Calculated properties

[PBEsol] NaLiH4O2BrI (Pm), at 2 GPa: theoretical direct gap Eg,dir = 3.974 eV
[r²SCAN0] rhombohedral CsInO2 (R3m): theoretical direct gap Eg,dir = 4.680 eV
[r²SCAN+rVV10] rhombohedral ordered W0.5Mo0.5Se2 (R3m): theoretical direct gap Eg,dir = 1.375 eV; vs expt.: W0.5Mo0.5Se2 (alloy, P63/mmc): smallest direct gap 1.6 eV (80 K, reflectance)
[DD-PBE0] trigonal PbGeTeO6 (P312): theoretical direct gap Eg,dir = 4.514 eV